Computed values

PET-MAD-S 1.6 (machine-learned potential) gives YGaAs2 (P-4m2) (remark: without LO-TO splitting) a highest zone-center phonon of 227 cm⁻¹.

DFT-HSE06 predicts that Sc6SiGeC2 (Fm-3m) ((001) in-plane biaxial strain of +0.8%) (remark: without LO-TO splitting) has a highest zone-center phonon of 602 cm⁻¹.

PET-OMAD-S (machine-learned potential) gives Al6CuGe2 (P-62m) a shear modulus (Hill average) of 24.31 GPa, a Young's modulus (Hill average) of 66.05 GPa, an elastic constant C11 of 113.5 GPa, an elastic constant C12 of 79.24 GPa, an elastic constant C13 of 48.79 GPa and an elastic constant C33 of 122.3 GPa.

DFT-r2SCAN predicts that A15 Nb3Si (Pm-3n) ((001) in-plane biaxial strain of +2%) has a volume of 17.0 Å³ per atom. Measurements on unstrained Nb3Si (Pm-3m) find a volume of 18.79 Å³/atom (diffraction).